Calculated properties

compound	symmetry	case	theory	remark	result	lab value
Y₃SeP₂	Immm, no. 71	-	PBEsol	-	energy of formation -1.83 eV per atom	-
CuHg₂InSe₄	I-42m, no. 121	in the CuHg₂GaSe₄ lattice	N12	without LO-TO splitting	top optical phonon 212 cm⁻¹	-
YZrLi2	Fm-3m	-	HSE06	-	density of states within about 0.2 eV of the Fermi level 1.034 states/eV per atom; mean Fermi velocity 3.010 10⁵ m/s; shear modulus (Hill average) 26.66 GPa; Young's modulus (Hill average) 66.45 GPa; elastic constant C11 68.44 GPa; elastic constant C12 31.24 GPa	-
cristobalite-type boron orthophosphate	I-4, no. 82	-	r²SCAN	-	shear modulus (Hill average) 65.65 GPa; Young's modulus (Hill average) 146.7 GPa; elastic constant C11 159.0 GPa; elastic constant C12 -39.78 GPa; elastic constant C13 50.38 GPa	-
Ca₂PdCuP₂	P-6m2, no. 187	-	HSE06	-	density of states within about 0.2 eV of the Fermi level 0.163 states/eV per atom	-
Mg2SiO4	Cmc21	-1.2% biaxial strain in the (001) plane	MS0	-	volume 8.5 Å³ per atom	unstrained Mg2SiO4 (Pnma): volume 10.37 Å³/atom (295 K, diffraction)
CrSi2-type tantalum digermanide	-	under an applied pressure of 10 GPa	r²SCAN	-	volume 15.2 Å³ per atom	TaGe2 (P6222) at ambient pressure: volume 15.79 Å³/atom (diffraction)
Ti₃Zn₂Ga	P4/mmm, no. 123	-	PBEsol	-	bulk modulus 125 GPa	-